Calculated properties

| crystal | symmetry | system | theory | volume [Å³/atom] | measured |
|---|---|---|---|---|---|
| BaGePd₂ | Pmmn, no. 59 | - | r2SCAN meta-GGA | 23.6 | - |
| Ge₂Ni₂Sr | I4/mmm, no. 139 | - | r²SCAN+rVV10 | 17.5 | - |
| Ni4Sb | C2/m | - | r2SCAN meta-GGA | 12.1 | - |
| LaSnTe₃ | P4/nmm, no. 129 | - | DFT (PBEsol) | 30.9 | - |
| AgCl₆KPt | R3, no. 146 | - | r²SCAN+rVV10 | 25.3 | - |
| AcIPb | P3̄m1, no. 164 | - | vdW-DF-cx | 40.7 | - |
| Be₂Sc | P6/mmm, no. 191 | - | r2SCAN meta-GGA | 13.8 | - |
| Bi2ThO5 | R-3m | - | r²SCAN+rVV10 | 14.9 | - |
| Ba₂CuN₂Ni₂ | Cmce, no. 64 | - | r2SCAN meta-GGA | 19.7 | - |
| CdO₄Rb₂Si | C222₁, no. 20 | - | r2SCAN meta-GGA | 16.4 | volume 16.46 Å³/atom (diffraction) |
| Al₂CuNi | Fm3̄m, no. 225 | - | DFT (PBE) | 12.6 | - |
| BK₄Pt₂ | I4/mmm, no. 139 | - | r2SCAN meta-GGA | 41.7 | - |
| Ir₃Th | R3̄m, no. 166 | - | DFT (PBE) | 18.6 | - |
| Ba₃ScSe₃Te₂ | P6₃/mcm, no. 193 | - | r²SCAN+rVV10 | 31.2 | - |
| BaMgSi | P4/nmm, no. 129 | - | r²SCAN+rVV10 | 28.0 | volume 27.88 Å³/atom (diffraction) |
| LaYRu3Ir | P-3m1 | - | DFT (PBE) | 18.6 | - |
| B₅BeTa₃ | Amm2, no. 38 | - | r2SCAN meta-GGA | 9.3 | - |
| Hf₂NbSn₃Ti₂ | C2/m, no. 12 | - | DFT-LDA | 19.1 | - |
| Na₂P₂Th | P6₃/mmc, no. 194 | - | r2SCAN meta-GGA | 24.5 | - |
| LiN₂Ta | I4₁/amd, no. 141 | - | r2SCAN meta-GGA | 10.0 | - |
| CaTiB2O6 | C2/c | - | r2SCAN meta-GGA | 9.1 | - |
| FSY | P6₃mc, no. 186 | - | r²SCAN+D4 | 19.4 | FSY (P63/mmc): volume 19.88 Å³/atom (diffraction) |
| Li₂PdSi₃ | P6₃/mmc, no. 194 | - | r2SCAN meta-GGA | 14.5 | - |
| Pt5Au | C2/m | - | r²SCAN+rVV10 | 15.4 | - |
| B₆Cd₄O₁₂Te | I4̄3m, no. 217 | - | r2SCAN meta-GGA | 11.4 | - |
| CsSc4Ru2Te | Cmcm | - | DFT (PBE) | 29.6 | - |
| Zn3(BO3)2 | Pnnm | - | r2SCAN meta-GGA | 9.5 | Zn3(BO3)2 (Cc): volume 11.16 Å³/atom (diffraction) |
| Ir₂OsRh₂ | C2/m, no. 12 | - | r2SCAN meta-GGA | 13.9 | - |
| YZrF7 | P21 | - | r2SCAN meta-GGA | 15.5 | - |
| Mg₁₃Nd₃Tm₄ | Pmm2, no. 25 | - | r2SCAN meta-GGA | 26.0 | - |
| BaIr2Al4 | I4/mcm | no spin | r2SCAN meta-GGA | 18.2 | - |
| MgRhSi | Pnma, no. 62 | - | r2SCAN meta-GGA | 15.3 | - |